HSE06@PBE gives the (100) surface of Ga3PAs2 (space group Imm2) (7.9 Å film) a theoretical energy band gap of 1.71 eV.

PW91 predicts that ordered CdS₀.₅Se₀.₅ (space group No. 115) has a theoretical energy band gap of 0.77 eV.

PBE0@PBE gives InGaO3 (space group Cm) a theoretical energy band gap of 3.36 eV. In experiments on InGaO3 (β-Ga2O3 type, C2/m), the band gap is 3.3 eV (approximate).

PBE0@PBE predicts that a sheet of 2H-WS2 (space group P63/mmc) (2 layers) has a theoretical energy band gap of 2.65 eV. When WS2 (bilayer, P63/mmc) is measured, the optical gap is 1.73 eV (few layers, 2 layers, 300 K, photoluminescence).

HSE06@PBE gives an isolated sheet of PbSe (space group No. 63) (1L) a theoretical energy band gap of 1.70 eV. Experimentally, bulk PbSe (cubic, Fm-3m) has a band gap of 0.27 eV (300 K).

PBEsol gives ordered Hf₀.₂₅Zr₀.₂₅Ti₀.₅O₂ (space group No. 21) a theoretical energy band gap of 2.32 eV.

PBE predicts that NiPdPtCo (space group No. 99) has a theoretical energy band gap of 0.00 eV.

PBEsol predicts that a (010)-oriented monoclinic CaC₂-II surface (6.1 Å thick) has a theoretical energy band gap of 1.66 eV.

HSE06@PBE gives a (100)-oriented Hf₂LaKO₆ surface (space group No. 121) (11.4 Å thick) a theoretical energy band gap of 5.54 eV.

vdW-DF-C09 gives a (11-20)-oriented NiFeMn surface (space group No. 156) (3.6 Å thick) (remark: doubtful) a theoretical energy band gap of 0.00 eV.

PBE+D3 gives rock-salt LiCl (space group Fm-3m) a theoretical energy band gap of 6.49 eV. Experimentally, it has a band gap of 9.4 eV (rock salt, mostly low-temperature values).

HSEsol predicts that AlScO₃ (space group No. 155) has a theoretical energy band gap of 6.34 eV.

HSE06@PBE gives the (10-10) surface of AgCl (space group P63mc) (10.9 Å film) a theoretical energy band gap of 2.78 eV. Experimentally, bulk AgCl (phase not stated) has a band gap of 3.3 eV (single crystal, 4.2 K, indirect).

GW (G0W0@PBE) gives ordered Sn₀.₂₅Ge₀.₅Si₀.₂₅O₂ (space group No. 6) a theoretical energy band gap of 3.77 eV.

PBE+D2 gives a (0001)-oriented Co₂Fe surface (space group No. 164) (18.2 Å thick) a theoretical energy band gap of 0.00 eV.

AM05 predicts that AlInB2O6 (space group R-3) has a theoretical energy band gap of 4.08 eV.

r²SCAN+D3(BJ) gives an isolated sheet of ordered GaTe₀.₅Se₀.₅ (space group No. 160) (2L) a theoretical energy band gap of 1.38 eV. In the lab, GaTe0.5Se0.5 (alloy, monoclinic, C2/m) shows a band gap of 1.8 eV (nanostructure, photoluminescence).

PBE gives a (010)-oriented Si₂CGe surface (space group No. 8) (6.9 Å thick) (remark: doubtful: the gap is so narrow that the bands may be crossed or inverted) a theoretical energy band gap of 0.07 eV.

GLLB-SC predicts that a (010)-oriented Zn₃STe₂ surface (space group No. 8) (6.3 Å thick) has a theoretical energy band gap of 2.70 eV.

LDA predicts that a (100)-oriented WMgSr₂O₆ surface (space group No. 87) (8.2 Å thick) has a theoretical energy band gap of 1.83 eV. Experimentally, bulk WMgSr2O6 (I4/m) has an optical gap of 3.6 eV (onset of absorption, approximate).

PBEsol gives a (100)-oriented Hf₂CSi surface (space group No. 31) (4.8 Å thick) a theoretical energy band gap of 0.00 eV.

HSE06@PBE gives a (110)-oriented rock-salt LiI surface (10.5 Å thick) a theoretical energy band gap of 4.46 eV. In experiments on bulk LiI (Fm-3m), the band gap is 6.4 eV.

HSE06@PBE gives the (100) surface of HfGeO4 (space group I-4m2) (3.8 Å film) a theoretical energy band gap of 4.97 eV.

LDA+U predicts that the (001) surface of Ca2CuO3 (space group Immm) (12.0 Å film) has a theoretical energy band gap of 0.00 eV. Experiment gives bulk Ca2CuO3 (Immm) a band gap of 1.7 eV (electron spectroscopy).